Simulation summary

Compound & Symmetry & Case & Functional & Remark & Result & experiment \\
\hline
triclinic Zr$_6$ZnO & P$\bar{1}$ & (1$\bar{1}$1) face & r2SCAN & - & workfunction 3.67 eV & - \\
vanadium dioxide(B) & C2/m & - & r2SCAN & - & mass density 4.07 g cm⁻³; energy relative to competing phases -12 meV/atom; atomization energy per atom 6.09 eV/atom; N(E$_F$) 0.30 per eV per atom & density 4.05 g/cm³ (VO2(B)); VO2 (P21/c): cohesive energy 5.96 eV per atom (heats of formation) \\
tetragonal LaPdAl$_3$ & I4mm & (103) face & r2SCAN & - & γ$_{surf}$ 1.34 J/m2 & - \\
cubic ordered InSb$_{0.25}$As$_{0.75}$ & P$\bar{4}$3m & (110) face & r2SCAN+rVV10 & - & γ$_{surf}$ 0.63 J/m2 & - \\
tetragonal Fe$_3$Co$_4$Ga & P4/mmm & (001) face & r2SCAN & - & γ$_{surf}$ 2.54 J/m2 & - \\
B2 TiCo & - & - & r2SCAN & - & incompressibility 161 GPa & bulk modulus 154 GPa \\
orthorhombic C$_4$N$_4$Te & P2$_1$2$_1$2$_1$ & (111) face & r2SCAN+rVV10 & - & γ$_{surf}$ 0.20 J/m2 & - \\
tetragonal Pd$_{15}$PtCd$_4$ & P4/mmm & - & r2SCAN & the magnetic order is undecided & maximum local magnetic moment 0.31 μ_B; saturation magnetisation μ_0M_s 0.06 T; magnitude of the spin polarisation P at the Fermi energy 19 %; energetic preference for ferromagnetism over the lowest-lying alternative ordering 0.0 meV per magnetic atom & - \\
triclinic NaSrAs$_3$O$_9$ & P$\bar{1}$ & - & r2SCAN+rVV10 & - & mass density 3.96 g cm⁻³; energy relative to competing phases 60 meV/atom; atomization energy per atom 4.53 eV/atom & - \\
A15 Mo$_3$Ge & Pm$\bar{3}$n & - & r2SCAN & - & incompressibility 253 GPa & - \\
tetragonal CaZn$_2$Ge$_2$ & I4/mmm & - & r2SCAN & - & V/N 19.1 Å³ per atom & volume 19.23 Å³/atom (diffraction) \\
tetragonal Ca$_4$ZnO$_5$ & I4 & - & r2SCANh & - & theoretical band gap 4.77 eV & - \\